DFT results

Formula & Symmetry & Method & Result & experimental value \\
\hline
Ag & Fm-3m & revPBE & elastic constant C44 37.16 GPa; Poisson's ratio (Hill average) 0.357; longitudinal speed of sound in a polycrystal 3.383 km/s; transverse speed of sound in a polycrystal 1.593 km/s; elastic Debye temperature 202.1 K & C44 = 46.1 GPa, Poisson's ratio = 0.367 (isotropic), longitudinal speed of sound = 3.65 km/s (isotropic), transverse speed of sound = 1.59 km/s (293 K, isotropic solid), Debye temperature = 212 K (fcc, at T near the Debye temperature, x-ray diffraction) \\
CGeSi$_{14}$ & #111 & PET-OMAD-S (machine-learned potential) & elastic constant C44 66.64 GPa & - \\
HfZr$_{5}$N$_{6}$ & #187 & PET-OMat-S (machine-learned potential) & elastic constant C44 112.5 GPa & - \\
Zn$_{2}$InAl$_{3}$O$_{8}$ & #166 & MACE-MPA-0 (machine-learned potential) & elastic constant C44 71.91 GPa & - \\
InHgO & #123 & DFT-PBEsol & elastic constant C44 -1.04 GPa & - \\
Sn$_{2}$GePb & #156 & PET-OMAD-S (machine-learned potential) & elastic constant C44 11.04 GPa; Poisson's ratio (Hill average) 0.342; longitudinal speed of sound in a polycrystal 3.022 km/s; transverse speed of sound in a polycrystal 1.480 km/s; elastic Debye temperature 154.2 K & - \\
KNa$_{2}$PS$_{4}$ & #121 & MACE-MPA-0 (machine-learned potential) & elastic constant C44 9.93 GPa; Poisson's ratio (Hill average) 0.321; longitudinal speed of sound in a polycrystal 4.239 km/s; transverse speed of sound in a polycrystal 2.178 km/s; elastic Debye temperature 246.1 K & - \\
HfZn2Ge & P4/mmm & PET-OMat-S (machine-learned potential) & elastic constant C44 44.76 GPa; Poisson's ratio (Hill average) 0.296; longitudinal speed of sound in a polycrystal 3.992 km/s; transverse speed of sound in a polycrystal 2.150 km/s; elastic Debye temperature 280.3 K & - \\